{"compound": "YMgAlSiO6", "space_group": "Ibca", "method": "DFT-r2SCAN", "net magnetic moment [μB per atom]": 0.00}
{"compound": "sodium chromium titanium oxide NaCrTiO4", "space_group": "P2_1/m, no. 11", "method": "DFT-r2SCAN", "formation energy [eV per atom]": -2.73}
{"compound": "indium tungsten oxide In2W2O7", "space_group": "P2_1/c, no. 14", "method": "DFT-r2SCAN", "net magnetic moment [μB per atom]": 0.00}
{"compound": "lithium scandium rhodium bromide LiSc6RhBr12", "space_group": "R-3, no. 148", "method": "DFT-HSE06", "computed band gap [eV]": 0.61}
{"compound": "dipotassium hydrogen cyanurate", "space_group": "Cmcm, no. 63", "method": "DFT-HSE06", "computed least direct gap [eV]": 5.91, "lab value": "optical gap = 4.94 eV (UV absorption cut-off edge)"}
{"compound": "scheelite-type yttrium vanadate", "method": "DFT-PBEsol", "density [g/cm³]": 4.86, "energy above competing phases [meV/atom]": 26, "lab value": "YVO4 (zircon, I41/amd): density = 4.25 g/cm³ (calculated from X-ray cell)"}
{"compound": "LiBaMgGaSiN4", "space_group": "I4_1/a, no. 88", "method": "r2SCAN+rVV10", "computed least direct gap [eV]": 2.85}
{"compound": "nickel aluminum oxide Ni3Al4O9", "space_group": "Cm, no. 8", "method": "DFT-r2SCAN", "volume [Å³ per atom]": 9.4}
{"compound": "Li29Mg6Ni4", "space_group": "I4/mmm", "system": "(001) surface", "method": "DFT-r2SCAN", "surface energy [J/m²]": 0.39}
{"compound": "Cu3NiTe8", "space_group": "R-3", "system": "(10-11) surface, slab: large", "method": "DFT-r2SCAN", "adsorption energy of H by r2SCAN [eV]": 0.27, "adsorption energy of CO by r2SCAN [eV]": -0.73, "adsorption energy of H less that of CO by r2SCAN [eV]": 1.01}
{"compound": "wurtzite ZnSe", "space_group": "P63mc", "method": "r2SCAN+rVV10", "shear modulus [GPa]": 29, "Young's modulus [GPa]": 77, "lab value": "ZnSe (F-43m): shear modulus = 29.1 GPa, Young's modulus = 70.3 GPa (polycrystal, CVD)"}
{"compound": "rutile hafnium(IV) oxide", "system": "H interstitial", "method": "derived from HSE06, and from the study of a defect (r2SCAN, against HSE06's band edges)", "formation energy of H⁺ at hydrogen's donor level [eV]": 2.19}
{"compound": "actinium gallium nitride Ac2GaN3", "space_group": "Cmcm, no. 63", "method": "r2SCAN+rVV10", "volume [Å³ per atom]": 16.5}
{"compound": "niobium tungsten boride NbW2B", "space_group": "Cmcm, no. 63", "system": "(1 7 0) surface plane", "method": "DFT-PBEsol", "surface energy [J/m²]": 3.55}
{"compound": "(1 0 0)-oriented BiAsO3 surface", "space_group": "P2_1/c, no. 14", "method": "DFT-r2SCAN", "surface energy [J/m²]": 0.10}
{"compound": "strontium magnesium vanadium oxide Sr4MgV3O13", "space_group": "P-1, no. 2", "method": "r2SCAN+U", "volume [Å³ per atom]": 15.0}
{"compound": "Zr5PdGe2", "space_group": "Cmcm", "system": "(312) surface", "method": "DFT-r2SCAN", "work function [eV]": 3.75}
{"compound": "NdZnPO", "space_group": "R-3m, no. 166", "method": "DFT-r2SCAN", "volume [Å³ per atom]": 17.8}
{"compound": "Ni37Os2O40", "space_group": "P-1", "method": "r2SCAN+U", "computed band gap [eV]": 0.72}
{"compound": "Ta-Pt-Zn compound Ta4PtZn2", "space_group": "P6/mmm, no. 191", "method": "DFT-r2SCAN", "volume [Å³ per atom]": 16.2}
{"compound": "Ca17AuMo5ReO36", "space_group": "P1, no. 1", "method": "DFT-r2SCAN", "density [g/cm³]": 4.21, "energy above competing phases [meV/atom]": 35, "cohesive energy [eV/atom]": 5.73}
{"compound": "Zn2PtO4", "space_group": "Imma", "method": "DFT-r2SCAN", "net magnetic moment [μB per atom]": 0.00}
{"compound": "gallium aluminum oxide GaAlO3", "space_group": "C2/c, no. 15", "system": "(1 0 0) surface plane", "method": "DFT-r2SCAN", "surface energy [J/m²]": 1.50}
{"compound": "Th5AgIn2", "space_group": "I4/mcm", "system": "(321) surface", "method": "DFT-r2SCAN", "surface energy [J/m²]": 1.08}
{"compound": "Tl2NbV5O16", "space_group": "P-1", "method": "DFT-r2SCAN", "formation energy [eV per atom]": -2.39}
{"compound": "Li-Pt-Cu-Sn compound Li3PtCu5Sn3", "space_group": "Cmc2_1, no. 36", "method": "DFT-r2SCAN", "bulk modulus [GPa]": 92}
{"compound": "Er-Sc-Ni compound ErScNi", "space_group": "Pm, no. 6", "system": "(1 0 2) surface plane, ISPIN = 1", "method": "DFT-r2SCAN", "surface energy [J/m²]": 1.34}
{"compound": "Sc5Ir4Ga", "space_group": "Pmma", "system": "(001) surface", "method": "DFT-r2SCAN", "work function [eV]": 4.21}
{"compound": "(0 1 -1)-oriented Zr15GeO32 surface", "space_group": "P1, no. 1", "method": "DFT-r2SCAN", "surface energy [J/m²]": 1.17}
{"compound": "hafnium mercury lead nitride Hf4Hg3PbN2", "space_group": "P-3m1, no. 164", "method": "DFT-r2SCAN", "formation energy [eV per atom]": -0.79}
{"compound": "zirconium arsenide Zr7As8", "space_group": "Fm-3m, no. 225", "method": "DFT-r2SCAN", "volume [Å³ per atom]": 21.4}
{"compound": "cubic perovskite AgNiF3", "method": "DFT-r2SCAN", "density [g/cm³]": 6.07, "energy above competing phases [meV/atom]": 25, "cohesive energy [eV/atom]": 3.82}